DFT results

MACE-MPA-0 (machine-learned potential) gives Yb2ScInO [P4/mmm] a frequency of the lowest Γ-point optical mode (negative values denote imaginary frequencies) of 56.92 1/cm.
DFT (PBEsol) gives Sr2NaLaIr [P4/mmm] a frequency of the lowest Γ-point optical mode (negative values denote imaginary frequencies) of 56.66 1/cm.
r2SCAN+D3(BJ) gives SrBi2O4 [R-3m] (uniaxially strained by +4.5% along [11-20]) (remark: doubtful: this method may have relaxed the cell to another structure than the given one) a frequency of the lowest Γ-point optical mode (negative values denote imaginary frequencies) of 46.85 1/cm.
MACE-MPA-0 (machine-learned potential) predicts that K2NaNbO4 [I-4] has a frequency of the lowest Γ-point optical mode (negative values denote imaginary frequencies) of 90.39 1/cm.
PET-OMat-S (machine-learned potential) predicts that orthorhombic Cu3Ge (-1.5% (001) biaxial strain) has a frequency of the lowest Γ-point optical mode (negative values denote imaginary frequencies) of 92.20 1/cm.
PET-OMat-S+D3(BJ) (machine-learned potential) predicts that KAgRbIrH6 [F-43m] has a frequency of the lowest Γ-point optical mode (negative values denote imaginary frequencies) of -455.7 1/cm.
HSE06+D3(BJ) gives CF5NS2 [P-1] a frequency of the lowest Γ-point optical mode (negative values denote imaginary frequencies) of 25.16 1/cm.
DFT (PBEsol) predicts that BaCaTiSe4 [P4/nbm] has a frequency of the lowest Γ-point optical mode (negative values denote imaginary frequencies) of 37.01 1/cm, a relative permittivity εr (electronic contribution, averaged over directions) of 4.983, a mean long-wavelength refractive index of 2.232 and a Δn (ne − no) of -0.142.
DFT (PBEsol) gives Sr3OSe2 [P-3m1] a frequency of the lowest Γ-point optical mode (negative values denote imaginary frequencies) of 72.39 1/cm.
r2SCAN+D3(BJ) predicts that BiScO2S [P4mm] has a frequency of the lowest Γ-point optical mode (negative values denote imaginary frequencies) of 44.85 1/cm, a relative permittivity εr (electronic contribution, averaged over directions) of 6.586, a mean long-wavelength refractive index of 2.566 and a Δn (ne − no) of -0.333.
HSE06 hybrid DFT gives WTiSi3C5 [P3m1] (remark: doubtful: the cell's symmetry or starting geometry may have kept it from a lower structure) a frequency of the lowest Γ-point optical mode (negative values denote imaginary frequencies) of -166.3 1/cm.
rVV10 gives SnPbS2 [Pm] (remark: doubtful: the cells may differ in a second way, such as a distortion that only some of them made, so their differences needn't come from the stated change) a frequency of the lowest Γ-point optical mode (negative values denote imaginary frequencies) of 36.17 1/cm, a directionally averaged lattice thermal conductivity κL at 300 K of 1.320 W/(m·K) and a Tr(κL)/3 at 300 K with zero isotopic mass variance of 1.324 W/(m·K). Measurements on SnPbS2 (alloy, Pnma) find a thermal conductivity of 0.4 W/(m K) (95% dense, 295 K, laser flash).
DFT (PBEsol) predicts that InGa3Al2As6 [Cm] has a frequency of the lowest Γ-point optical mode (negative values denote imaginary frequencies) of 43.29 1/cm.
HSEsol predicts that FeS [P63/mmc] has a frequency of the lowest Γ-point optical mode (negative values denote imaginary frequencies) of 158.1 1/cm.
PET-OMat-S (machine-learned potential) gives Sn13C [I-4m2] a frequency of the lowest Γ-point optical mode (negative values denote imaginary frequencies) of 27.37 1/cm.
SevenNet-0 (machine-learned potential) gives Zn3In2Te2 [R-3m] (remark: doubtful: it relaxed to a cell whose proportions differ from the given one's by over 8%) a frequency of the lowest Γ-point optical mode (negative values denote imaginary frequencies) of -68.58 1/cm.